Simulation summary

rock-salt BaS (Fm-3m), +2% uniaxial strain along [110], other dimensions held by PW91 (remark: without LO-TO splitting) => highest-frequency Γ mode without LO–TO splitting 141 1/cm [lab value: unstrained BaS (Fm-3m): highest zone-centre phonon = 150 cm⁻¹ (infrared reflection TO mode)]
double perovskite BiCl6Cs2K by HSE06 => theoretical bandgap 5.00 eV [lab value: optical gap = 3.35 eV (powder, diffuse reflectance)]
AgAl5MoW (P4/mmm), under biaxial strain of +3.6% in the (100) plane by PBEsol => theoretical bandgap 0.00 eV
ordered PtGe0.25Si0.75 (R3m) by SCAN (remark: doubtful: it includes the strain energy of another functional's geometry) => heat of formation -0.61 eV atom⁻¹
Al2NP (R3m) by PET-MAD-S 1.6 (machine-learned potential) => elastic stiffness coefficient c44 61.16 GPa
BaMg2Pb2 (P4/nmm), +0.75% biaxial strain in the (001) plane by PBEsol (remark: doubtful) => density of electronic states g(E) within roughly 0.2 eV on either side of the Fermi level 0.260 states/eV per atom
B6N5Sb (R32) by GFN1-xTB (tight binding) (remark: doubtful: it relaxed to a cell whose proportions differ from the given one's by over 8%) => B_0 136 GPa
GePdTa (P4/nmm) by PET-MAD-S 1.6 (machine-learned potential) (remark: without LO-TO splitting) => highest-frequency Γ mode without LO–TO splitting 234 1/cm
NbS2 (P-3m1) by GFN1-xTB (tight binding) => elastic stiffness coefficient c13 53.83 GPa, elastic stiffness coefficient c33 213.1 GPa, elastic stiffness coefficient c44 18.22 GPa, Poisson's ratio (Voigt–Reuss–Hill average) 0.329
spinel Cr2CuS4, relaxed from I41/amd by MS2 => theoretical bandgap 0.00 eV [lab value: band gap = 0 eV (spinel, metallic, no gap)]
CuTaS3 (Pnma), -0.75% uniaxial strain along [001] by optB88-vdW => theoretical smallest valence-to-conduction band gap at the same k-point 0.422 eV [lab value: unstrained CuTaS3 (Pnma): band gap = 1.24 eV (photoluminescence)]
AsTi (P63/mmc) by r²SCAN+rVV10 (remark: doubtful: it includes the strain energy of another functional's geometry) => heat of formation -1.07 eV atom⁻¹